1. C4H4N8O2 (space group P21/c), at 4.5 GPa: HSE06+D3(BJ) (remark: without LO-TO splitting) highest phonon wavenumber at q = 0 (without LO–TO splitting) 3400 1/cm
2. parascandolaite (potassium magnesium fluoride): PET-MAD-S 1.6 (machine-learned potential) cell volume per atom 13 Å³/atom; vs lab value: volume = 12.67 Å³/atom (diffraction)